Simulation summary

PET-OMat-S (machine-learned potential) predicts that RhAl3 [No. 166] has a wavenumber of the lowest-lying optical phonon at the Brillouin zone centre (negative if imaginary) of 114.1 cm^-1.
PBE+U gives Sr2HfTiO6 [No. 123] (+0.5% uniaxial strain along [100]) (remark: doubtful) a hole eff. mass (directional harmonic avg.) of 1.237 mₑ.
GGA-PBEsol predicts that Ga2AlSb3 [No. 119] (-1% biaxial strain in the (001) plane) has a strain along the (001) plane normal of 0.932 %.
GGA-PBE predicts that Cd4SSeTe2 [P3m1] has a wavenumber of the lowest-lying optical phonon at the Brillouin zone centre (negative if imaginary) of 26.89 cm^-1.
PBE+D3(BJ) predicts that AgGaSSe [No. 156] has a volume per atom of 23.5 Å³/atom.
GGA-PBEsol predicts that Hf2TiSiO8 [I-4m2] has a unit cell dimension a of 6.648 Å, a unit cell dimension c of 6.144 Å, a theoretical density of 6.861 g/cc, a mean NN distance of 1.776 Å and a distance from Hf to its farthest first-shell neighbor of 2.330 Å.
PBE+D4 gives ordered Mg0.5Cd0.5S [No. 166] (-0.8% uniaxial strain along [11-20]) a theoretical band gap of 1.37 eV.
PET-OMat-S (machine-learned potential) predicts that rhombohedral lanthanum aluminium oxide [No. 167] has a volume per atom of 11.1 Å³/atom. When LaAlO3 (R-3c) is measured, the volume is 10.85 Å³/atom (diffraction).
LDA+SOC gives LiAgCl2 [No. 123] an electron band mass of 0.29 mₑ.
HSE06 hybrid DFT gives a sheet of Sn2SSe a theoretical band gap of 1.62 eV.
GGA-PBEsol gives In5GaN5Sb [P3m1] a theoretical density of 6.768 g/cc, a mean NN distance of 2.157 Å, a unit cell dimension a of 3.432 Å, a unit cell dimension c of 20.09 Å and an average distance from the N site to its 4 nearest neighbors of 2.115 Å.
PET-OMAD-S (machine-learned potential) predicts that Sn2PbSi [No. 160] has a ΔE_f of 0.23 eV/atom.
GGA-PBE predicts that ordered AlP0.25As0.75 [No. 8] has a theoretical density of 3.304 g/cc, a mean NN distance of 2.435 Å, a unit cell dimension a of 13.31 Å, a cell parameter along the b axis of 4.015 Å, a unit cell dimension c of 6.948 Å and a β angle of the conventional unit cell of 100.1 deg.
MS2 gives Au2In [P63/mmc] a near-Fermi-level density of states (DOS, window half-width ≈ 0.2 eV) of 0.238 states/eV per atom.
SevenNet-0 (machine-learned potential) gives Pd3Nb2Se8 [No. 55] (at 3 GPa) a volume per atom of 21.2 Å³/atom.
GGA-PBE predicts that NiPdMn2Co4O8 [No. 12] has a near-Fermi-level density of states (DOS, window half-width ≈ 0.4 eV) of 0.393 states/eV per atom and a spin polarization near the Fermi level of -1.91 %.
GGA-PBE predicts that magnesium germanium nitride (MgGeN2) [No. 160] has a C44 of 53.45 GPa, a Poisson's ratio from the Hill-averaged bulk and shear moduli of 0.273, a longitudinal sound speed in the polycrystalline material of 7.240 km/s, a polycrystalline transverse sound velocity of 4.046 km/s and an elastic Debye temperature θ_D of 580.8 K.
PET-OMAD-S (machine-learned potential) gives GaSc3O6 [No. 146] a volume per atom of 11.1 Å³/atom.
DFT-LDA gives AuNiPdIn [P3m1] (remark: doubtful) a near-Fermi-level density of states (DOS, window half-width ≈ 0.2 eV) of 0.837 states/eV per atom and a mean magnitude of the group velocity on the Fermi surface of 3.344 10⁵ m/s.
GGA-PBEsol predicts that ordered Zr0.5Hf0.5Si [No. 59] has a volume per atom of 17.4 Å³/atom.
PET-OMat-S (machine-learned potential) gives RuCuAl2 [No. 123] (-2% biaxial strain in the (100) plane) a wavenumber of the lowest-lying optical phonon at the Brillouin zone centre (negative if imaginary) of 147.1 cm^-1.
PW91 gives elemental silicon (Si) [No. 221] (at 10 GPa) a near-Fermi-level density of states (DOS, window half-width ≈ 0.2 eV) of 0.403 states/eV per atom and a mean magnitude of the group velocity on the Fermi surface of 13.26 10⁵ m/s.
GGA-PBE predicts that AuNi3 [No. 166] (on the lattice of AuCu3) has a net spin moment of 0.44 μB per atom. Experimentally, unstrained Ni0.75Au0.25 (alloy, Fm-3m) has a saturation moment per atom of 0.32 μB (quenched solid solution, from saturation magnetisation extrapolated to 0 K).
PET-OMAD-S (machine-learned potential) predicts that VNb2CN2 [No. 156] has a ΔE_f of -0.97 eV/atom.